{"compound": "Hf2TaAl", "space_group": "P4/mmm", "method": "WC", "calculated energy gap [eV]": 0.00}
{"compound": "orthorhombic perovskite LaGaO3", "system": "+3% shear deformation between [001] and [010]", "method": "DFT-HSE06", "softest optical mode frequency at q = 0 (negative if unstable) [cm^-1]": 75.51}
{"compound": "GaAlTe2Se", "space_group": "Cc", "method": "DFT-HSE06", "highest zone-center phonon frequency of the computed cell [cm^-1]": 395.2, "ΔE_mix vs. Cc GaAlSe3 and Cc GaAlTe3 [meV atom⁻¹]": 0.076}
{"compound": "PdSb2", "space_group": "Pnnm", "method": "DFT-PBEsol", "mean atomic volume [Å³ per atom]": 23.4, "lab value": "PdSb2 (Pa-3): volume 22.51 Å³/atom (diffraction)"}
{"compound": "Zn2SnGe2O8", "space_group": "C2/m", "method": "MACE-MPA-0+D3(BJ) (machine-learned potential)", "remark": "doubtful: the cell and its end members may not have kept one structure", "ΔE_mix vs. C2/m Zn2Ge3O8 and C2/m Zn2Sn3O8 [meV atom⁻¹]": 27.63}
{"compound": "CuZn2Ga", "space_group": "Pmm2", "method": "DFT-r2SCAN", "density of states within about 0.2 eV of the Fermi energy [states/eV per atom]": 0.216, "mean carrier speed at the Fermi energy [10⁵ m/s]": 10.19, "direction-averaged ω_p [eV]": 7.402, "orientation-averaged ρλ product [10⁻¹⁶ Ω m²]": 11.22}
{"compound": "Ca2MgO3", "space_group": "P-3m1", "method": "SevenNet-0 (machine-learned potential)", "incompressibility [GPa]": 118}
{"compound": "Rb2AgRhF6", "space_group": "Fm-3m", "method": "SevenNet-0 (machine-learned potential)", "mean atomic volume [Å³ per atom]": 17.4}
{"compound": "Ag2Au2SnSb", "space_group": "P4mm", "method": "PET-MAD-S 1.6 (machine-learned potential)", "mean atomic volume [Å³ per atom]": 20.7}
{"compound": "ordered Cd0.2Zn0.8S", "space_group": "R3m", "system": "at the lattice parameters of CdZn4Se5", "method": "DFT-HSE06", "remark": "without LO-TO splitting", "highest phonon wavenumber at q = 0 (without LO–TO splitting) [cm^-1]": 291}
{"compound": "CsAgPo", "space_group": "P4/nmm", "system": "+2% (001) biaxial strain", "method": "DFT-r2SCAN", "remark": "without LO-TO splitting", "highest phonon wavenumber at q = 0 (without LO–TO splitting) [cm^-1]": 81}
{"compound": "CoCr2SnO6", "space_group": "R3", "method": "r2SCAN+rVV10", "magnetic moment per atom [μB/atom]": 0.30}